{"formula": "monoclinic PtS6Sn2", "sg": "C2/m, #12", "case": "(001) plane strained biaxially by -0.5%", "xc": "HSE06+D3", "calculated smallest direct gap [eV]": 2.485, "E(ε) − E(0) [meV per atom]": 0.465, "average in-plane normal stress (+ tensile, − compressive) [GPa]": -0.443}
{"formula": "orthorhombic F8NbSc", "sg": "Amm2, #38", "xc": "HSE06+D3", "calculated smallest direct gap [eV]": 6.319, "50th-percentile optical transition energy [eV]": 12.25}
{"formula": "rhombohedral ordered Hg0.25Cd0.75Te", "sg": "R3m, #160", "xc": "hybrid DFT (HSE06)", "calculated smallest direct gap [eV]": 0.910, "measured": "Hg0.25Cd0.75Te (alloy, F-43m): optical gap 1.03 eV (film, electrodeposited, annealed at 300 C, optical absorption)"}
{"formula": "trigonal Al2LaO6Sc", "sg": "P-3m1, #164", "xc": "QSGW", "calculated smallest direct gap [eV]": 7.108, "50th-percentile optical transition energy [eV]": 12.56}
{"formula": "triclinic C14H4Br6N4", "sg": "P-1, #2", "xc": "r2SCAN+D3(BJ)-ATM+SOC", "calculated smallest direct gap [eV]": 2.106}
{"formula": "Pb3Ge5Se2Te6", "sg": "Cm", "case": "-0.5% uniaxial strain along [100]", "xc": "LAK", "calculated smallest direct gap [eV]": 0.712}
{"formula": "triclinic C10H4Cl5NO2S", "sg": "P-1, #2", "case": "uniaxially strained by -3% along [001], zero transverse strain", "xc": "HSE06+D3(BJ)", "calculated smallest direct gap [eV]": 3.290, "E(ε) − E(0) [meV per atom]": 0.772, "uniaxial stress σ (positive in tension) [GPa]": -0.577}
{"formula": "tetragonal CaMoO4", "sg": "I4_1/a, #88", "case": "under an applied pressure of 16 GPa", "xc": "DFT (r2SCAN)", "calculated smallest direct gap [eV]": 3.716, "measured": "CaMoO4 (I41/a) at ambient pressure: band gap 4.76 eV (single crystal, optical absorption edge)"}
{"formula": "monoclinic GeSi5", "sg": "P2/c, #13", "case": "(001) plane strained biaxially by +3%", "xc": "DFT (LDA)", "remark": "doubtful: the gap is so narrow that the bands may be crossed or inverted", "calculated smallest direct gap [eV]": 0.089}
{"formula": "BiSeI", "sg": "P21/m", "xc": "HSE06+D3(BJ)", "calculated smallest direct gap [eV]": 2.118, "measured": "BiSeI (Pnma): smallest direct gap 1.39 eV (film, room-temperature photoluminescence peak)"}
{"formula": "HfSnSe4", "sg": "P-3m1", "case": "-1% biaxial strain in the (0001) plane", "xc": "GW (G₀W₀@PBE)", "calculated smallest direct gap [eV]": 1.545}
{"formula": "tetragonal ordered BeS0.5Se0.5", "sg": "I-42d, #122", "case": "-3% (100) biaxial strain, out-of-plane dimension fixed", "xc": "hybrid DFT (HSE06)", "calculated smallest direct gap [eV]": 3.406, "reciprocal of the direction-averaged inverse hole effective mass [m0]": 0.453, "E(ε) − E(0) [meV per atom]": 19.65, "average in-plane normal stress (+ tensile, − compressive) [GPa]": -7.164}
{"formula": "SiO2", "sg": "P21/c", "case": "-2.25% biaxial strain in the (100) plane, other dimensions held", "xc": "DD-RSH-CAM", "calculated smallest direct gap [eV]": 10.98, "measured": "unstrained SiO2 (P42/mnm): optical gap 8.75 eV (single crystal, 290 K, optical absorption threshold)"}
{"formula": "orthorhombic CaCd3O4", "sg": "Cmmm, #65", "case": "+1% (001) biaxial strain, out-of-plane dimension fixed", "xc": "B1WC", "calculated smallest direct gap [eV]": 1.310}
{"formula": "rhombohedral AgS7Sc5Se", "sg": "R3m, #160", "xc": "DFT (PBEsol)", "calculated smallest direct gap [eV]": 1.317}
{"formula": "monoclinic ordered Ga0.4Al0.6P", "sg": "Cm, #8", "xc": "hybrid DFT (HSE06)", "calculated smallest direct gap [eV]": 2.812, "50th-percentile optical transition energy [eV]": 5.533}